Ga3AlN4 (space group Pm), -1.5% biaxial strain in the (001) plane / PET-OMAD-S (machine-learned potential) / strain-induced change in total energy: 5.942 meV per atom / mean in-plane stress (negative in compression): -5.753 GPa
Ru3Rh (space group Pm-3m), +3% biaxial strain in the (110) plane, other dimensions held / PET-MAD-S 1.6 (machine-learned potential) / strain-induced change in total energy: 46.21 meV per atom / mean in-plane stress (negative in compression): 17.13 GPa
kieserite-type MgH₂SeO₅, +1.5% uniaxial deformation along [010] / DFT-PBE / unit-cell edge length a: 6.956 Å / b: 8.426 Å / c-axis length: 7.726 Å / density: 3.020 g/cm³ / mean NN distance: 1.488 Å / shortest Se–neighbor distance in the first coordination shell: 1.658 Å
Heusler TmAu₂In / DFT-PBEsol / atomic volume: 20.3 Å3/atom [lab value: volume = 20.14 Å³/atom (diffraction)]
NbTi₃Si₄ (space group Pmmm, #47) / PET-OMAD-S (machine-learned potential) / K_0: 139 GPa
β-Hg₂MoO₄ / HSE06@PBE / computed minimum direct band gap: 2.912 eV
LaScS₃ (space group Pnma, #62) / DFT-PBE / harmonic mean of the directional hole effective masses: 0.443 m0
Ba₃SSe₂ (space group P6̄m2, #187) / PET-OMat-S+D3(BJ) (machine-learned potential) / lowest q = 0 optical phonon frequency ν_opt (minus sign if imaginary): 30.98 cm⁻¹
wurtzite ZnSe, biaxial ε_∥ = +1.5%, (0001) plane / GLLB-SC / harmonic mean of the directional hole effective masses: 0.284 m0 [lab value: unstrained ZnSe (zincblende, F-43m): hole mass = 0.6 m_e]
AgCuS (space group Cmcm, #63), at 5 gigapascals / DFT-PBEsol / relative volume change: -10.43 %
trigonal GeSb₄Te₇ / DFT (LDA) (remark: doubtful: it includes the strain energy of another functional's geometry) / enthalpy of formation: -0.09 eV atom⁻¹ [lab value: formation enthalpy = -0.11687 eV/atom (layered tetradymite-like, 298 K, silver-saturated, extrapolated from 455-505 K, EMF of galvanic cells)]
VSeTe, sheet, +1% uniaxial strain along a shortest lattice vector / DFT-PBEsol / conduction band minimum below the vacuum level: 5.16 eV
CdSiH₃F₃ (space group Pmmm, #47) / DFT-PBEsol / density: 3.007 g/cm³ / mean NN distance: 1.735 Å / unit-cell edge length a: 3.479 Å / b: 3.687 Å / c-axis length: 8.633 Å / ⟨d_NN⟩ (Si site, 6-fold coordination): 1.747 Å
ordered PbS₀.₇₅Se₀.₂₅ (space group R3̄m, #166), -1.6% uniaxial deformation along [0001] / DFT (LDA) (remark: without LO-TO splitting) / highest-frequency Γ mode without LO–TO splitting: 235 cm⁻¹
Cu₂InGaO₄ (space group P2/m, #10) / DFT-PBEsol / Θ_D (elastic): 395.9 K
Ir₆PbGe (space group P6̄m2, #187) / SevenNet-l3i5 (machine-learned potential) (remark: without LO-TO splitting) / highest-frequency Γ mode without LO–TO splitting: 157 cm⁻¹
Sn₃S₄Se₂, atomically thin sheet, uniaxial strain of +1.5% in the sheet plane, transverse to the shortest primitive vector / DFT-PBEsol / computed minimum direct band gap: 0.982 eV
MoReS₃Te (space group P3m1, #156) / DFT (LDA) / average DOS within approximately ±0.2 eV of the Fermi level: 0.504 states/eV per atom
Ni₂AgCuSn₄ (space group P2/m, #10) / SevenNet-l3i5 (machine-learned potential) / VRH shear modulus G: 21.55 GPa / VRH-averaged elastic modulus E: 59.08 GPa
ordered PdSe₀.₅S₁.₅ (space group Pc, #7), biaxial ε_∥ = +0.8%, (001) plane / TPSS / average DOS within approximately ±0.4 eV of the Fermi level: 0.163 states/eV per atom
Ti₄MoN₅ (space group R3̄m, #166) / DFT-PBEsol / enthalpy of formation: -1.64 eV atom⁻¹
TiSn₂S₄Se₂ (space group P3̄m1, #164), biaxial ε_∥ = +0.8%, (0001) plane / PBE+D3(BJ) / strain-induced change in total energy: 1.180 meV per atom / mean in-plane stress (negative in compression): 1.127 GPa
WMoS4 (space group P-6m2), +0.5% uniaxial strain along [0001] / GFN1-xTB (tight binding) (remark: doubtful: it relaxed to a cell whose proportions differ from the given one's by over 8%) / lowest q = 0 optical phonon frequency ν_opt (minus sign if imaginary): 21.74 cm⁻¹
PtGe (space group Pnma), on the lattice of NiGe / DFT-PBEsol / average DOS within approximately ±0.2 eV of the Fermi level: 0.182 states/eV per atom
Si2N2O (space group Cmc21) / DFT-PBE / atomic volume: 12.1 Å3/atom [lab value: volume = 11.76 Å³/atom (diffraction)]
CrPb (space group P63/mmc) / DFT (LDA) (remark: not the ground state) / average DOS within approximately ±0.2 eV of the Fermi level: 0.796 states/eV per atom / mean Fermi speed: 4.421 10⁵ m/s / degree of spin polarisation around E_F: -9.89 % / maximum spin magnetic moment on a single atom: 3.715 μB
MoSeTe (space group P-6m2), +3.6% biaxial strain in the (0001) plane / DFT (LDA) / atomic volume: 22.5 Å3/atom
HfZr₂S₃Se₃ (space group P3m1, #156), -4.5% uniaxial deformation along [112̄0] / r2SCAN+rVV10 / computed minimum direct band gap: 1.058 eV
GeSiO4 (space group C2) / DFT-PBEsol / unit-cell edge length a: 4.980 Å / b: 8.892 Å / c-axis length: 8.457 Å / density: 2.922 g/cm³ / mean NN distance: 1.649 Å / interaxial angle β in the conventional cell: 91.42 °
W4S5Se3 (space group Pm), Pm order with 55% unlike pairs / GFN1-xTB (tight binding) / computed minimum direct band gap: 1.740 eV
ordered NiGe₀.₂₅Si₀.₇₅ (space group R3, #146), biaxial ε_∥ = +2.4%, (0001) plane / PET-OMat-S (machine-learned potential) / atomic volume: 12.1 Å3/atom
cuprite (Cu₂O), biaxial ε_∥ = -1.5%, (001) plane / rigid-ion Morse (force field) / lowest q = 0 optical phonon frequency ν_opt (minus sign if imaginary): -36.64 cm⁻¹